| Compound | Space group | System | Functional | Remark | Result | measured |
|---|---|---|---|---|---|---|
| Pb2Si6C7Ge | P3m1 | - | MACE-MPA-0 (machine-learned potential) | - | shear modulus (Hill average) 28.15 GPa; Young's modulus (Hill average) 78.04 GPa; elastic constant C11 231.5 GPa; elastic constant C12 68.44 GPa; elastic constant C13 66.14 GPa; elastic constant C33 172.0 GPa | - |
| Nb2O5 | Cm | - | WC | - | volume 12.7 Å³/atom | Nb2O5 (C2/c): volume = 11.91 Å³/atom (diffraction) |
| tetragonal LiBaGaP2 | I-4m2 | - | GLLB-SC | - | mean electron mass 0.37 m_e | - |
| tetragonal TiPtSi2 | P4/mmm | - | GGA-PBE | - | density 8.658 g/cm³; mean distance to the nearest neighbour 2.676 Å; lattice constant a 4.046 Å; lattice constant c 3.504 Å; mean distance from the Pt site to its 12 nearest neighbours 2.738 Å | - |
| monoclinic GeSi3 | Cm | [100] axis strained uniaxially by +1.5% | GFN1-xTB (tight binding) | - | volume 22.7 Å³/atom | - |
| orthorhombic GeBi2SeTe3 | Imm2 | - | PET-MAD-S 1.6 (machine-learned potential) | - | lowest optical phonon at the zone centre (negative if imaginary) -104.8 cm⁻¹ | - |
| cubic Dy6Fe16In6Al | Fm-3m | - | GGA-PBE | - | energy of formation 0.02 eV/atom | - |
| Pb2MnFeO6 | P4/mmm | - | PET-OMat-S (machine-learned potential) | without LO-TO splitting | top optical phonon 515 cm-1 | - |
| B2 TiCu | Pm-3m | CsCl-type starting geometry | GGA-PBEsol | - | net moment 0.39 μB/atom | - |
| trigonal Zn3S2Te | P3m1 | - | rSCAN | - | calculated band gap 0.85 eV | - |
| InSbTe3 | - | isolated sheet, uniaxial Δa/a_0 = +1%, with a the shortest lattice vector | PET-MAD-S 1.6 (machine-learned potential) | - | energy relative to the unstrained cell -0.448 meV/atom; uniaxial stress, positive in tension -0.158 N/m | - |
| NaCl-type scandium monosulfide | - | (001) biaxial strain, ε = +2% | MACE-MPA-0 (machine-learned potential) | without LO-TO splitting | top optical phonon 292 cm-1 | - |
| MoS2 | - | sheet, on the lattice of MoSe2 | GGA-PBEsol | - | ionization energy 5.75 eV | - |
| orthorhombic NbW3C4 | Imm2 | (100) biaxial strain, ε = +3% | MACE-MPA-0 (machine-learned potential) | - | energy relative to the unstrained cell 47.67 meV/atom; mean in-plane stress, positive in tension 23.23 GPa | - |
| NaLiGe2 | C2 | - | GGA-PBE | - | volume 21.0 Å³/atom | - |
| monoclinic CuGaI4 | P2/m | - | MACE-MPA-0+D3(BJ) (machine-learned potential) | - | lowest optical phonon at the zone centre (negative if imaginary) 21.35 cm⁻¹ | - |
| m-hafnium oxide | - | - | GGA-PBE | - | lattice constant a 5.167 Å; lattice constant b 5.218 Å; lattice constant c 5.343 Å; density 9.847 g/cm³; mean distance to the nearest neighbour 2.094 Å; β of the conventional cell 99.73 ° | a = 5.116, b = 5.172, c = 5.295 Å (on the paper's own axes), density = 10.3 g/cm³ (monoclinic, powder) |
| tetragonal rutile tin dioxide | - | (001) biaxial strain, ε = +1% | rigid-ion Morse (force field) | without LO-TO splitting | top optical phonon 835 cm-1 | unstrained SnO2 (rutile, P42/mnm): highest zone-centre phonon = 776 cm⁻¹ (B2g Raman) |
| tetragonal Pb3Ti2O7 | I4/mmm | - | GGA-PBEsol | - | mean electron mass 0.66 m_e | - |
| hexagonal Rh5B4 | P6_3/mmc | - | GGA-PBEsol | doubtful | density of states within about 0.4 eV of the Fermi level 0.329 states/eV per atom | - |
| monoclinic TiSi2O6 | C2 | (001) biaxial strain, ε = -1.5% | GGA-PBE | - | longest distance from Ti to its first shell of neighbours 1.814 Å; strain normal to the (001) plane 0.335 % | - |
| trigonal InVC2 | P3m1 | ordered, space group P3m1, 50% unlike pairs | GGA-PBE | doubtful: a label or description may not fit the structure that was computed | density of states within about 0.4 eV of the Fermi level 0.250 states/eV per atom; energy relative to the P3m1 order with 20% unlike pairs 38.28 meV/atom | - |
| GeIn3SbSe7 | P3m1 | - | PET-OMat-S (machine-learned potential) | doubtful: it includes the strain energy of another functional's geometry | energy of formation -0.39 eV/atom | - |
| rhombohedral Bi2SSeTe | R3m | (0001) biaxial strain, ε = -0.5% | PBE+D3(BJ) | - | strain normal to the (0001) plane 0.550 % | - |